Calculated properties

We ran r2SCAN+rVV10 on K3AuSn4 (Pmmn) and found that its a-axis lattice thermal conductivity at room temperature (r2SCAN, phonon BTE) is 0.48 W/m·K, its b-axis lattice thermal conductivity at room temperature from the Boltzmann transport equation with r2SCAN is 0.46 W/m·K, its c-axis κ_lat at room temperature from first-principles Boltzmann transport (r²SCAN) is 1.22 W/m·K, its κ-weighted median phonon MFP (r2SCAN, BTE, 300 K) is 16.0 nm, its average lattice thermal conductivity κL at room temperature without isotope scattering (Boltzmann transport equation, r2SCAN) is 0.72 W/m·K and its relative weight of four-phonon processes in the scattering of heat-conducting phonons at room temperature from r2SCAN with van der Waals interactions is 19.1 %. Experiment gives BAs (F-43m) a band gap of 1.82 eV (cubic (zinc blende), single crystal, 300 K, UV-visible absorption). When cubic BAs is calculated with r2SCANh, the calculated band gap is 1.84 eV. We ran r²SCAN on the (110) surface of HgCd2S3 (Cmc21) and found that its E_vac − E_VBM is 6.09 eV. When the (013) surface of SiTeS (Ima2, #46) is calculated with r2SCAN+rVV10, the surface energy is 0.13 J m-2. We ran derived from displacements and Berry phases for the dielectric response (r2SCAN+U) on CuB4O7 (Cmcm) and found that its lowest polar phonon frequency is 171 cm^-1. We ran r²SCAN on Ga₃Ti₁₀As₃ (P-62m, #189) and found that its mass density is 5.92 g/cc, its decomposition energy ΔEd (compound minus competing phases) is 2 meV atom⁻¹, its E_coh is 4.76 eV per atom and its electronic density of states at the Fermi level N(EF) is 0.55 per eV per atom. When Rh₄CaGe₂ (P4₂/mnm, #136) is calculated with r²SCAN, the atomic volume is 16.2 Å³ per atom. We ran HSEsol on InZn₂AgTe₄ (I-4, #82) and found that its calculated band gap is 1.31 eV. When Ga5GeAs3Te (P1) is calculated with HSE06, the calculated band gap is 1.26 eV. When In₂AgPSe₂ (I-4m2, #119) is calculated with r2SCAN+rVV10, the a-axis lattice thermal conductivity at room temperature (r2SCAN, phonon BTE) is 1.54 W/m·K, the b-axis lattice thermal conductivity at room temperature from the Boltzmann transport equation with r2SCAN is 1.54 W/m·K, the c-axis κ_lat at room temperature from first-principles Boltzmann transport (r²SCAN) is 0.57 W/m·K, the κ-weighted median phonon MFP (r2SCAN, BTE, 300 K) is 7.1 nm, the average lattice thermal conductivity κL at room temperature without isotope scattering (Boltzmann transport equation, r2SCAN) is 1.22 W/m·K and the 4ph scattering rate Γ_4ph normalised by the total rate for heat-carrying modes at room temperature (BTE with r2SCAN force constants) is 41.0 %. We ran r²SCAN on Ag₂TeS₃ (Cc, #9) and found that its mass density is 5.14 g/cc, its decomposition energy ΔEd (compound minus competing phases) is -15 meV atom⁻¹ and its E_coh is 2.90 eV per atom. We ran r2SCAN+rVV10 on CuRb₂Br₅ (I4mm, #107) and found that its calculated band gap is 0.48 eV. We ran r²SCAN on Ni₂CaGe₂ (I4/mmm, #139) and found that its formation energy per atom is -0.56 eV per atom. We ran Boltzmann equation in PBEsol on GeS₂ (I-42d, #122) (temperature: 300) and found that its average phonon thermal conductivity at room temperature from Boltzmann transport with the PBEsol functional is 4.84 W/m·K, its lowest directional κL at room temperature from the PBEsol phonon Boltzmann transport equation is 4.26 W/m·K, its PBEsol-BTE phonon thermal conductivity anisotropy factor (maximum/minimum) at room temperature is 1.40 and its average fractional linewidth Γ/ω at room temperature from the phonon BTE with PBEsol force constants is 0.81 %. We ran HSE06 on CsBeBr3 (R3m) and found that its calculated Eg^dir is 5.79 eV and its calculated electronic band gap Eg with SOC included is 5.29 eV. When Ga4Se3S (P63mc) (temperature: 900, carriers: electrons, doping: 19) is calculated with phonons at Γ and the response to a field (r2SCAN+rVV10), the static dielectric constant used in AMSET is 8.7 and the effective polar phonon energy is 34 meV. We ran AMSET without the carriers' screening of phonons (r2SCAN's bands fitted to HSE06's, with spin-orbit coupling) on Sr3GaN3 (P63/m) (temperature: 900, bands: hse06, carriers: holes, doping: 19) and found that its Seebeck coefficient calculated with AMSET at 900 K and a hole concentration of 10¹⁹ cm⁻³ is 597 μV K⁻¹, its AMSET-calculated p-type power factor maximized over carrier concentration at 900 K is 6.3 μW/(cm K²), its (S²σ)_max for hole doping along the highest-PF axis (AMSET, T = 900 K) is 16.2 μW/(cm K²), its thermoelectric power factor (PF) anisotropy ratio, best/worst axis, with hole doping optimized for the best axis (AMSET, T = 900 K) is 11.5 and its ZT_max (p-type, T = 900 K, κph assumed) is 0.48. We ran AMSET without the carriers' screening of phonons (r2SCAN's bands fitted to HSE06's, without spin-orbit coupling) on MgCd3Se4 (P-43m) (temperature: 600, bands: hse06, carriers: holes, doping: 19) and found that its Seebeck coefficient calculated with AMSET at 600 K and a hole concentration of 10¹⁹ cm⁻³ is 513 μV K⁻¹, its AMSET-calculated p-type power factor maximized over carrier concentration at 600 K is 16.7 μW/(cm K²), its (S²σ)_max for hole doping along the highest-PF axis (AMSET, T = 600 K) is 16.7 μW/(cm K²), its thermoelectric power factor (PF) anisotropy ratio, best/worst axis, with hole doping optimized for the best axis (AMSET, T = 600 K) is 1.0 and its ZT_max (p-type, T = 600 K, κph assumed) is 0.65. When ZnPdZr₆ (Pm-3, #200) is calculated with PBEsol, the atomic volume is 19.8 Å³ per atom. We ran r2SCAN+rVV10 on InGeSe₃ (P-31m, #162) and found that its a-axis lattice thermal conductivity at room temperature (r2SCAN, phonon BTE) is 4.53 W/m·K, its b-axis lattice thermal conductivity at room temperature from the Boltzmann transport equation with r2SCAN is 4.53 W/m·K, its c-axis κ_lat at room temperature from first-principles Boltzmann transport (r²SCAN) is 1.29 W/m·K, its κ-weighted median phonon MFP (r2SCAN, BTE, 300 K) is 51.3 nm, its average lattice thermal conductivity κL at room temperature without isotope scattering (Boltzmann transport equation, r2SCAN) is 3.49 W/m·K and its 4ph scattering rate Γ_4ph normalised by the total rate for heat-carrying modes at room temperature (BTE with r2SCAN force constants) is 6.5 %. When KAg3Cd2 (Cmcm) is calculated with r²SCAN, the G-modulus is 16 GPa and the modulus of elasticity in tension is 42 GPa. We ran HSE06 on Cs2GeF6 (Fm-3m) and found that its net magnetization is 0.00 μ_B/atom. When CuMg14HgO16 (Pmmm) is calculated with r2SCAN+U, the net magnetization is 0.00 μ_B/atom. We ran r²SCAN on the (110) surface of SrCaTiNbO6 (F-43m) and found that its WF is 2.81 eV. We ran DD-r2SCANH with spin-orbit coupling on Ti2Sn3O10 (Cmm2) and found that its calculated band gap is 4.23 eV. We ran r2SCAN+rVV10 on Na₃TeF (Pm-3m, #221) and found that its mass density is 3.58 g/cc, its decomposition energy ΔEd (compound minus competing phases) is -13 meV atom⁻¹ and its E_coh is 3.23 eV per atom. We ran Boltzmann equation in the hybrid HSE06 on CrVO4-type VPO4 (Cmcm) (temperature: 600) and found that its HSE06 mean relative line width of the phonon modes at 600 K from the Peierls-Boltzmann equation is 2.06 % and its proportion of lattice thermal conductivity due to interband phonon tunnelling at 600 K (Boltzmann transport, HSE06) is 4.49 %. We ran PBEsol against the same mixture relaxed again on Pt₇Ca₃Si₄ (C2/m, #12) (compare: mixture) and found that its energy above the competing phase assemblage at the GGA-PBEsol level is 18 meV atom⁻¹. We ran r2SCAN+rVV10 on Sn₅S₄Cl₂ (Pma2, #28) and found that its formation energy per atom is -0.63 eV per atom. When AlZnPS (R3m, #160) is calculated with r²SCAN, the a-axis lattice thermal conductivity at room temperature (r2SCAN, phonon BTE) is 22.66 W/m·K, the b-axis lattice thermal conductivity at room temperature from the Boltzmann transport equation with r2SCAN is 22.66 W/m·K, the c-axis κ_lat at room temperature from first-principles Boltzmann transport (r²SCAN) is 19.44 W/m·K, the κ-weighted median phonon MFP (r2SCAN, BTE, 300 K) is 159.5 nm, the average lattice thermal conductivity κL at room temperature without isotope scattering (Boltzmann transport equation, r2SCAN) is 22.41 W/m·K and the 4ph scattering rate Γ_4ph normalised by the total rate for heat-carrying modes at room temperature (BTE with r2SCAN force constants) is 8.0 %. When Ga₄HgAs₄S (R3m, #160) is calculated with HSE06, the calculated band gap is 1.03 eV. We ran HSE06 on Ca2PtO4 (Pbam) and found that its formation energy per atom is -2.03 eV per atom.